{"compound": "orthorhombic LaScO3", "space_group": "Pnma", "system": "+4.5% uniaxial strain along [100], other dimensions held", "method": "DFT-PBE", "theoretical E_g [eV]": 4.02, "observed": "unstrained LaScO3 (Pnma): band gap = 6.0 eV (onset of optical conductivity)"}
{"compound": "boron nitride", "space_group": "F-43m", "system": "under 3 GPa pressure", "method": "DFT-PBE", "atomic volume [Å³ per atom]": 5.9, "observed": "BN (F-43m) at ambient pressure: volume = 5.91 Å³/atom (diffraction)"}
{"compound": "BaSrFe4Se6", "space_group": "Amm2", "system": "no spin", "method": "DFT-PBEsol", "near-Fermi-level density of states (DOS, window half-width ≈ 0.4 eV) [states/eV per atom]": 0.734, "energy relative to the ferromagnetically initialized state [meV per Fe atom]": -35.75}
{"compound": "titanium(III) oxide", "space_group": "R-3m", "method": "DFT (LDA)", "remark": "doubtful: it relaxed to a cell whose proportions differ from the given one's by over 8%", "atomic volume [Å³ per atom]": 21.1, "observed": "Ti2O3 (R-3c): volume = 10.53 Å³/atom (diffraction)"}
{"compound": "LiNbO3-type magnesium metasilicate", "method": "RPBE", "atomic volume [Å³ per atom]": 8.9, "observed": "MgSiO3 (Pbca): volume = 10.42 Å³/atom (diffraction)"}
{"compound": "HfSiO4", "space_group": "Ima2", "method": "DFT (r2SCAN)", "theoretical minimum vertical band gap [eV]": 5.103}
{"compound": "Hf1 O8 Ti2 Zr1", "space_group": "Cm", "system": "under uniaxial strain of -3% in the [010] direction, other dimensions fixed", "method": "hybrid DFT (HSE06)", "theoretical minimum vertical band gap [eV]": 5.195}
{"compound": "O7 Sr3 Zr2", "space_group": "I4/mmm", "method": "rev-vdW-DF2", "theoretical minimum vertical band gap [eV]": 3.417}
{"compound": "Ge1 Pb1 Te2 Tl2", "system": "isolated sheet, -1.2% uniaxial strain along the shortest lattice vector", "method": "DFT-PBE", "work function Φ [eV]": 5.11}
{"compound": "M'-yttrium tantalate", "system": "under 15 GPa pressure", "method": "DFT-PBEsol", "theoretical minimum vertical band gap [eV]": 4.352, "observed": "YTaO4 (C2/c) at ambient pressure: band gap = 5.0 eV (transmittance)"}
{"compound": "Cd3 Te4 Zn1", "space_group": "P-43m", "method": "Stillinger-Weber (force field)", "bulk modulus B_0 [GPa]": 45}
{"compound": "thortveitite-type lutetium pyrosilicate", "method": "DFT-PBEsol", "lowest zone-center optical phonon frequency (negative if imaginary) [1/cm]": 89.30, "average high-frequency dielectric constant": 3.319, "long-wavelength refractive index n_∞ averaged over polarisation directions": 1.822, "observed": "Lu2Si2O7 (C2/m): refractive index = 1.74 (Ce-doped)"}
{"compound": "Cl1 Li1 N1 Nb1", "space_group": "P-6m2", "method": "r²SCAN+D3(BJ)", "near-Fermi-level density of states (DOS, window half-width ≈ 0.2 eV) [states/eV per atom]": 0.503}
{"compound": "Al3 Ni1 Ti2", "space_group": "Pmm2", "method": "MACE-MPA-0 (machine-learned potential)", "atomic volume [Å³ per atom]": 14.9}
{"compound": "orthorhombic barium chloride", "space_group": "Pnma", "system": "biaxially strained by +1.5% in the (100) plane", "method": "DFT-PBEsol", "remark": "without LO-TO splitting", "maximum zone-center phonon frequency (no LO-TO splitting) [1/cm]": 198}
{"compound": "Pd", "space_group": "Fm-3m", "method": "DFT-PBE", "bulk modulus B_0 [GPa]": 169, "observed": "bulk modulus = 180.8 GPa (300 K)"}